Simulation summary

* scheelite-type NaO4I (I41/a), +1% biaxial strain in the (001) plane: DFT (PBEsol) (remark: without LO-TO splitting) highest optical phonon frequency at Γ 810 1/cm; vs lab value: unstrained NaO4I (I41/a): highest zone-centre phonon 847.3 cm⁻¹ (powder, 293 K, Raman)